Calculated properties

CdCl2 (cadmium dichloride) (P4_2/mnm, #136) by PET-OMat-S (machine-learned potential) => relative total energy (Pnnm phase taken as zero) 0.99 meV/atom
SrC2 (I4/mmm), on the lattice of CaC2 by PBE => ⟨d_NN⟩ 1.692 Å, average Sr-site bond length (10 nearest neighbors) 2.774 Å
Cu2ZnSiO4 (P-3m1) by PBEsol (remark: doubtful) => density of states N(E) averaged over approximately E_F ± 0.2 eV 0.321 states/eV per atom
WS2 (tungsten(IV) sulfide), sheet, +1% in-plane biaxial strain by SevenNet-0+D3(BJ) (machine-learned potential) => E(ε) − E(0) 3.108 meV/atom, avg. in-plane σ_2D (tension > 0) 1.694 N/m
ordered Zr0.4Ti0.6N (R-3m, #166), at 6 GPa by revPBE => density of states N(E) averaged over approximately E_F ± 0.2 eV 0.383 states/eV per atom
TaSi3C4 (P3m1) by MACE-MPA-0 (machine-learned potential) => C44 68.49 GPa
PdPt5Ge3 (Amm2), +1.8% shear strain between [100] and [001] by revPBE => calculated band-gap energy 0.00 eV
Al2In2YN5 (Cm, #8), ε_[010] = +2%, uniaxial by HSE06@PBE => calculated smallest valence-to-conduction band gap at the same k-point 2.357 eV
ZrZn3Cs2F12 (R-3m, #166), (0001) plane strained biaxially by +1.2% by r2SCAN => unit cell dimension a 7.486 Å, mass density 4.187 g/cc, ⟨d_NN⟩ 2.125 Å, d_min(Zn–first shell) 1.990 Å, ε_⊥ (normal to the (0001) plane) -0.972 %
Pb2CGe (P-4m2, #115) by r2SCAN => incompressibility 58 GPa
NiCoSi4 (R-3m, #166), (0001) plane strained biaxially by -1% by r2SCAN => average volume per atom 12.5 A^3/atom
β-GaInO3 by PBE => average volume per atom 12.9 A^3/atom; vs experimental value: GaInO3 (P63/mmc): volume = 11.42 Å³/atom (diffraction)
Au2SO4 (aurous sulfate) (Fddd, #70) by PBE+D3(BJ) => average volume per atom 16.4 A^3/atom
ordered SnS1.5Se0.5 (P3m1, #156), with the lattice vectors of W2S3Se by PBE+D3(BJ) (remark: doubtful) => average Sn-site bond length (6 nearest neighbors) 2.655 Å
Co5Ni4Mn (P3m1, #156), +3% strain along the [1-100] axis, no transverse cell relaxation by PET-OMat-S (machine-learned potential) => E(ε) − E(0) 9.019 meV/atom, stress along the uniaxial loading direction (positive for tension) 8.771 GPa
MnFeCo2Ni4 (Pmm2) by PBEsol => longest Ni–neighbour distance in the first coordination sphere 2.487 Å